PbZrO3 (No. 87) was studied in r2SCANh, where its calculated smallest valence-to-conduction band gap at the same k-point equals 3.514 eV.
Within DFT (PBEsol), GaBP2 (P3m1) (-1% biaxial strain in the (0001) plane) is found to have an average volume per atom of 15.3 A^3/atom.
Mg6S5Se (P3m1) (+1% biaxial strain in the (10-10) plane) was studied in DFT (PBEsol), where its calculated energy gap equals 2.51 eV.
Within DFT (PBEsol), 4H-Ag (P63/mmc) (+1.5% uniaxial strain along [1-100], other dimensions held) is found to have a density of states N(E) averaged over approximately E_F ± 0.2 eV of 0.275 states/eV per atom, a mean Fermi velocity ⟨v_F⟩ of 13.49 10⁵ m/s, a ΔE vs. the undeformed cell of 1.857 meV/atom and a longitudinal stress in uniaxial tension (+) or compression (−) of 2.420 GPa.
Within r2SCAN+rVV10, a sheet of ZnPb2O3 is found to have an electron affinity (EA) of 2.03 eV.
Ba4Co2P3Cl3 (No. 12) was studied in SevenNet-l3i5 (machine-learned potential), where its E_form equals -1.28 eV per atom.
Cu2S (Pn-3m) was studied in PET-OMAD-S (machine-learned potential), where its average volume per atom equals 19.3 A^3/atom. Experiment gives Cu2S (P43212) a volume of 15.02 Å³/atom (diffraction).
NaLaSn2O6 (No. 123) (at a pressure of 12 GPa) was studied in DFT (PBE), where its lattice parameter a equals 3.969 Å, its cell length c equals 8.078 Å, its density equals 6.463 g/cc, its ⟨d_NN⟩ equals 2.147 Å and its shortest Sn nearest-neighbor distance equals 1.966 Å.
Within GW (G0W0@PBE), Mo2SSe2Te (Pm) is found to have a calculated smallest valence-to-conduction band gap at the same k-point of 1.394 eV.
Ga2B3N3As2 (No. 8) (at a pressure of 4 GPa) was studied in DFT (PBEsol), where its calculated energy gap equals 0.37 eV.
Within DFT (PBEsol), Pt3Ni3GeSi2 (No. 119) (biaxial ε_∥ = +1.5%, (001) plane) is found to have a lattice parameter a of 3.833 Å, a cell length c of 17.56 Å, a density of 11.46 g/cc, a ⟨d_NN⟩ of 2.384 Å, a smallest first-neighbour distance of silicon of 2.359 Å and a largest Si–ligand distance in the first coordination shell of 2.394 Å.
Ti4CrAlN2 (No. 187) (uniaxial strain ε = +0.5% along [0001]) was studied in DFT (PBEsol), where its net spin moment equals 0.29 μB per atom.
Within DFT (PBEsol), NdS (Fm-3m) (+2% biaxial strain in the (001) plane, other dimensions held) is found to have a net spin moment of 1.86 μB per atom.
half-Heusler MnCoSb (No. 216) was studied in MACE-MPA-0 (machine-learned potential), where its E_form equals 0.29 eV per atom.
Within PBE+D3(BJ), LiInI4 (R-3m) is found to have a density of states N(E) averaged over approximately E_F ± 0.4 eV of 0.653 states/eV per atom.
Ba2Mn2Sb3Bi (No. 71) (biaxial ε_∥ = +3%, (001) plane) was studied in DFT (PBE), where its lattice parameter a equals 4.623 Å, its cell parameter along the b axis equals 4.697 Å, its cell length c equals 23.80 Å, its density equals 6.160 g/cc, its ⟨d_NN⟩ equals 3.114 Å and its smallest first-neighbour distance of antimony equals 2.757 Å.